First-principles data

| compound | space group | system | theory | remark | result | experiment |
|---|---|---|---|---|---|---|
| ZnSe | P63mc | - | PBEsol | - | unit-cell parameter a 3.982 angstrom; c-axis length 32.55 angstrom; mass density 5.362 g/cm³; average nearest-neighbor distance 2.439 angstrom; minimum first-shell distance around Se 2.438 angstrom; distance from Se to its farthest first-shell neighbor 2.445 angstrom | ZnSe (F-43m): density 5.26 g/cm³ (theoretical density) |
| V₈Zn | I4/mmm | uniaxial strain ε = +1% along [100] | PBEsol | doubtful: the average over energy may be far from the value at the Fermi level itself, and can even change the other way | electronic DOS in a window of about ±0.2 eV centered on the Fermi energy 1.200 states/eV per atom | - |
| PSbZn | P3m1 | - | RPA@r²SCAN | - | formation energy per atom 0.11 eV per atom | - |
| BiC₂Pb₃Y₈ | Amm2 | ε_biax = +1.6% in the (001) plane | r2SCAN | - | electronic DOS in a window of about ±0.4 eV centered on the Fermi energy 0.422 states/eV per atom; strain energy per atom 6.622 meV per atom; mean in-plane stress (negative in compression) 2.407 GPa | - |
| PtS₆Se₂Zr₃ | P3m1 | ε_biax = -1.5% in the (0001) plane | HSE06+D3 | - | computed band gap 0.97 eV | - |
| fluorite-type O₂Si | - | - | vdW-DF2 | - | average volume per atom 8.4 Å^3/atom | O2Si (P3221): volume 12.56 Å³/atom (298 K, diffraction) |
| SSb₅Y₆ | C2/m | in the Y₆As₅S lattice | r²SCAN-L | - | electronic DOS in a window of about ±0.4 eV centered on the Fermi energy 0.192 states/eV per atom | - |
| Br₃CsSr | P4/mbm | - | PBEsol+D3 | - | average volume per atom 38.3 Å^3/atom | - |
| CdI₃Li | C2/m | - | optB88-vdW | - | me* 0.35 m₀ | - |
| PPdY | P-6m2 | - | RPA@r²SCAN | - | formation energy per atom -1.34 eV per atom | - |
| Ag₅CoFe₃Ni | Pm | - | PET-OMat-S (machine-learned potential) | - | average volume per atom 14.8 Å^3/atom | - |
| Ga2Al3BAs6 | Cm | -1.2% biaxial strain in the (010) plane | M08-SO | - | computed direct band gap 3.220 eV | - |
| AsBa₂Na₃Sb₂Sr | Amm2 | - | PET-OMat-S (machine-learned potential) | - | average volume per atom 33.4 Å^3/atom | - |
| tetragonal perovskite HfO₃Sr | - | - | PBE0 | - | computed direct band gap 6.637 eV | HfO3Sr (Pnma): band gap 6.1 eV (film, spectroscopic ellipsometry) |
| VCu7 | Fm-3m | - | PBEsol | without LO-TO splitting | highest phonon wavenumber at q = 0 (without LO–TO splitting) 285 cm-1 | - |
| HfAuCuIn | F-43m | - | HSE06 | doubtful | average vF 8.602 10⁵ m/s | - |
| Ca₆N₆OW₂ | R-3 | at 6 gigapascals | DD-r²SCANH | - | computed band gap 2.36 eV | - |
| BaIO₆Rh | P312 | - | TASK | doubtful | hole effective mass (harmonic mean over directions) 4.948 m₀ | - |
| HfZrTiSe6 | Cm | -1% uniaxial strain along [100] | r²SCAN+D3(BJ) | - | strain energy per atom 0.942 meV per atom; σ (uniaxial, tension positive) -1.169 GPa | - |
| BaYCuNiO5 | P4mm | - | r²SCAN-L | - | formation energy per atom -2.16 eV per atom | - |
| CrPt₇ | Fm-3m | - | PET-OMat-S (machine-learned potential) | - | lowest zone-centre optic mode frequency (negative when imaginary) 65.96 cm-1 | - |
| CuGa₂YZn | I4mm | - | r2SCAN | - | average volume per atom 17.4 Å^3/atom | - |
| Rb2NaSbO4 | I-4 | - | HSE06 | doubtful | hole effective mass (harmonic mean over directions) 5.317 m₀ | - |
| LaLuMgO₄ | Aem2 | at 2 gigapascals | AM05 | - | me* 1.23 m₀ | - |